First-principles data

According to GGA-PBEsol, a Mg_Sc center in AlB2-type scandium diboride (on 1 of 8 sublattice sites) has a density of electronic states g(E) within roughly 0.4 eV on either side of the Fermi level of 0.273 states/eV per atom.

In the lab, Sr3NBi (Pm-3m) shows an optical gap of 0.89 eV (at an unstated temperature, by diffuse reflectance, on a powder). According to GW (G0W0 from r²SCAN), a P_N center in cubic antiperovskite Sr3NBi (on 1 of 7 sublattice sites) has a calculated max. energy gap near EF of 0.535 eV and a calculated occupied-unoccupied gap of 0.535 eV.

According to WC, the (010) surface of MgPb2SnSe4 (C2/m) (6.3 Å film) has a vacuum work function of 4.26 eV.

According to HISS, Ni2AuZn (P4/mmm) (remark: doubtful: the cell isn't fully relaxed) has an incompressibility of 133 GPa.

At the r²SCAN level, AlHg2AgSe4 (I-42m) shows a harmonic average of the effective mass of holes over crystal directions of 0.221 m0.

At the r²SCAN level, NiPd4Fe4(001) surface (I4/mmm) (film thickness 5.4 Å) shows a mean distance to the closest neighbouring atom of 2.536 Å, a slab thickness d between the centres of the outermost atoms of 3.736 Å and a shortest interatomic contact of 2.456 Å.

At the GGA-PBEsol level, Au2Ta3(001) surface (I4/mmm) (film thickness 15.2 Å) shows a specific surface energy of 1.89 J/m².

According to r²SCAN, Bi3Sn6In6Cu8Sb (Pm) has a density of electronic states g(E) within roughly 0.4 eV on either side of the Fermi level of 0.355 states/eV per atom and a ΔE_mix vs. R3m Cu4In3Sn3Sb2 and R3m Cu4In3Sn3Bi2 of -2.503 meV atom⁻¹.

At the N12-SX level, a (11-20)-oriented film of TlScGeCl6 (around 10 Å in thickness, indices relative to the ordered structure's axes, outermost Cl exchanged for Br) shows an E_vac − E_VBM of 7.09 eV.

According to rev-vdW-DF2, Lu substituting for Nb in Nb4O5 (P42/nmc) (1 in 16) has a density of electronic states g(E) within roughly 0.4 eV on either side of the Fermi level of 0.319 states/eV per atom.

According to GGA-PBEsol, the (110) surface of PuSb (Fm-3m) (10.9 Å film) has a calculated Eg of 0.00 eV.

According to DD-RSH-CAM, a neutral V_Ge center in ordered MgGe0.5Si0.5O3 (P21/c) (40 atoms per supercell) has a calculated occupied-unoccupied gap of 3.803 eV, a net spin magnetisation per cell of 4 μB and a largest atomic spin magnetic moment of 0.730 μB.

In experiments on MgTiO3 (R-3), the volume is 10.26 Å³/atom (diffraction). At the PET-MAD-S 1.6+D3(BJ) (machine-learned potential) level, geikielite (magnesium titanate) shows a V/N of 10.1 Å3/atom.

At the HSEsol level, PdFe7B4 (Immm) (near configuration) shows a density of electronic states g(E) within roughly 0.4 eV on either side of the Fermi level of 0.312 states/eV per atom, a spin polarization near the Fermi level of -27.78 %, a net spin magnetisation per cell of 36.55 μB and a largest atomic spin magnetic moment of 3.008 μB.

At the LDA level, Al2Mn (Fddd) shows a net magnetic moment μ of 0.33 μ_B/atom.

At the GGA-PBEsol level, the (100) surface of YTaAl (P4/nmm) (4.1 Å film) shows a calculated Eg of 0.00 eV.

According to r²SCAN+SOC, ordered IrIn0.5Ga0.5(110) surface (P4/mmm) (film thickness 8.4 Å) has a vacuum work function of 4.83 eV.

At the r²SCAN level, RhHf5Sb2(100) surface (I4/mcm) (film thickness 10.9 Å) shows a vacuum work function of 4.18 eV.

At the r²SCAN level, RhLaGe(11-20) surface (P63/mmc) (film thickness 8.5 Å) shows a vacuum work function of 3.83 eV.

According to PET-OMat-S (machine-learned potential), SrTaIr2Al (I-4m2) has a heat of formation of -0.61 eV/atom.

At the PBEsol+D3(BJ) level, a neutral Na_In center in clinopyroxene InNaGe2O6 (40 atoms per supercell) shows a net spin magnetisation per cell of 2 μB and a largest atomic spin magnetic moment of 0.689 μB.

According to HISS, ordered Ga0.6Al0.4P(100) surface (Imm2) (film thickness 5.8 Å) has a calculated Eg of 1.36 eV.

According to GGA-PBEsol, NiCoRu (I4mm) has an incompressibility of 262 GPa.

According to WC, a neutral Vac_Na center (site 2 of 3) in VNa3Br6 (C2) (30-atom supercell, elemental reference states) (remark: doubtful: it includes the strain energy of another functional's geometry) has a formation energy E_f of 3.02 eV.